First-principles data

With r²SCAN, we obtain for spinel MnRh<sub>2</sub>O<sub>4</sub> a max. atomic spin moment m<sub>s</sub> of 3.941 Bohr magnetons. Calculations on GeCrTe<sub>3</sub> (R-3, rhombohedral) (-1% biaxial strain in the (0001) plane) with PBE+D3(BJ) yield a max. atomic spin moment m<sub>s</sub> of 2.795 Bohr magnetons, an E<sub>strain</sub> of 1.893 meV per atom and a mean in-plane stress σ<sub>∥</sub> (positive = tensile) of -1.100 GPa. In the lab, unstrained GeCrTe3 (layered van der Waals crystal, ferromagnetic, R-3) shows an ordered moment of 3 μB (single crystal, for Cr, 10 K, magnetization). With PBE+U, we obtain for Rh<sub>3</sub>MnO<sub>6</sub> (Cmmm, orthorhombic) a max. atomic spin moment m<sub>s</sub> of 4.490 Bohr magnetons. With PBE+U, we obtain for NaNiTiO<sub>4</sub> (Imma, orthorhombic) a max. atomic spin moment m<sub>s</sub> of 1.420 Bohr magnetons. Calculations on CdMnZnS3 (Imm2) (+1.5% biaxial strain in the (001) plane) with SCAN yield a max. atomic spin moment m<sub>s</sub> of 4.237 Bohr magnetons. Calculations on Ag4CoNi3O8 (C2/m) with PBE+U yield a max. atomic spin moment m<sub>s</sub> of 1.700 Bohr magnetons. With PBE, we obtain for Ag2CoSnO4 (C2/m) (spins alternating (110) planes) a max. atomic spin moment m<sub>s</sub> of 2.467 Bohr magnetons and a total energy with respect to the ferromagnetically initialised solution of -19.37 meV per Co atom. Calculations on Gd<sub>2</sub>Ag<sub>3</sub>Cd<sub>8</sub> (I-42m, tetragonal) with PBE+U yield a max. atomic spin moment m<sub>s</sub> of 6.990 Bohr magnetons. With PBE+U, we obtain for Na<sub>2</sub>VSiO<sub>5</sub> (P4/nmm, tetragonal) a max. atomic spin moment m<sub>s</sub> of 1.040 Bohr magnetons. Calculations on La<sub>2</sub>CoSnO<sub>6</sub> (Fm-3m, cubic) (at 10 GPa) with HSE06 yield a max. atomic spin moment m<sub>s</sub> of 0.819 Bohr magnetons. Calculations on Ba2Mg2MnF10 (C2/m) with r²SCAN yield a max. atomic spin moment m<sub>s</sub> of 4.620 Bohr magnetons. With HSE06, we obtain for Ba<sub>2</sub>FeNbO<sub>6</sub> (Amm2, orthorhombic) (spins ferromagnetic) a max. atomic spin moment m<sub>s</sub> of 4.046 Bohr magnetons. Calculations on a sheet of VOBr (+1.5% biaxial strain in its plane) with HSE06 yield a max. atomic spin moment m<sub>s</sub> of 1.887 Bohr magnetons. With LAK, we obtain for TiBrCl (P4/nmm, tetragonal) a max. atomic spin moment m<sub>s</sub> of 1.742 Bohr magnetons. With r²SCAN, we obtain for Ba<sub>4</sub>Cr<sub>3</sub>SnO<sub>12</sub> (C2/m, monoclinic) a max. atomic spin moment m<sub>s</sub> of 2.170 Bohr magnetons. With PBE+U, we obtain for NaCoGe<sub>3</sub>O<sub>8</sub> (Pc, monoclinic) a max. atomic spin moment m<sub>s</sub> of 3.050 Bohr magnetons.